Benchmark for alpha-Mg2V2O7 (P21/c)

Volume: calculated: r2SCAN+U 11.7 Å³/atom; r2SCAN 11.7 Å³/atom; HSE06 11.73 Å³/atom; PBEsol 11.72 Å³/atom; r2SCANh 11.6 Å³/atom; r2SCAN+rVV10 11.56 Å³/atom; N12 11.54 Å³/atom; PET-OMAD-S (machine-learned potential) 11.71 Å³/atom; LDA 11.34 Å³/atom; r2SCAN+D3(BJ)-ATM 11.59 Å³/atom | lab: 11.74 Å³/atom (diffraction)